Computed values

| Crystal | Symmetry | System | Theory | Calculated band gap [eV] | experimental value |
|---|---|---|---|---|---|
| GaAlN2 | - | slab model of the (11-20) surface, around 8 Å in thickness | GLLB-SC | 4.11 | - |
| NbS2 | #194 | - | PBE+D3(BJ) | 0.00 | band gap 0 eV (a metal, no gap) |
| SnGeSi | #8 | - | HSE06+D3(BJ) | 0.67 | - |
| (11-20) Y4CdAs4S surface | #160 | 6.8 Å slab | PBE | 0.76 | - |
| Al4P3As | R3m | (11-20) surface, 9.8 Å film | HSE06 | 1.61 | - |
| InGaAl2N4 | #6 | - | HSE06@PBE | 2.90 | - |
| NbTiO4 | Cmmm | (100) surface, 13.4 Å film | PBEsol | 0.00 | - |
| Sb2STe2 | R3m | sheet, 2 layers | HSE06@PBE | 0.63 | - |